[rVV10] ordered WSe1.25Te0.75 (P3m1): formation energy from the elements = -0.25 eV/atom
[WC+SOC] Ti3Zn2Ga (P4/mmm), biaxially strained by +0.75% in the (001) plane: N(E) within ~0.2 eV of EF = 0.974 states/eV per atom
[PBEsol] AgCu2I4 (P-42m): K0 = 24 GPa
[PBEsol] α-Ge3N4, under uniaxial strain of +2.4% in the [11-20] direction, other dimensions fixed: lowest optical-branch frequency at the BZ center (negative for an imaginary mode) = 113.1 cm^-1, ε∞ (isotropic average) = 5.313, polarization-averaged long-wavelength refractive index = 2.305; vs measured: unstrained Ge3N4 (Fd-3m): refractive index = 2.4 (Brillouin scattering combined with laser ultrasonics)
[optB88-vdW] LaRu2Si2N (I4/mmm), uniaxial strain ∥ [110]: -3%: calculated band gap = 0.00 eV
[PBEsol] PbCdSTe (R3m): K0 = 26 GPa
[SG4] SnTe (Cmc21): calculated band gap = 0.21 eV; vs measured: SnTe (Fm-3m): band gap = 0.3 eV (0 K)
[r2SCAN+D3(BJ)] HfZrTiTeS5 (P1): average nearest-neighbor distance around Te (CN = 3) = 2.849 Å
[LDA] Ca2RuN2 (I4/mmm): formation energy from the elements = -0.80 eV/atom
[PBEsol] Zr2TaC3 (P-3m1): formation energy from the elements = -0.88 eV/atom
[PBEsol+SOC] TiRuAl2 (Fm-3m): N(E) within ~0.2 eV of EF = 1.108 states/eV per atom, largest local magnetic moment (spin contribution) = 0.350 μ_B, maximum absolute local orbital moment = 0.012 μ_B
[PET-OMat-S (machine-learned potential)] Ta2V3N5 (P-6m2) (remark: without LO-TO splitting): highest optical phonon frequency at Γ = 638 cm^-1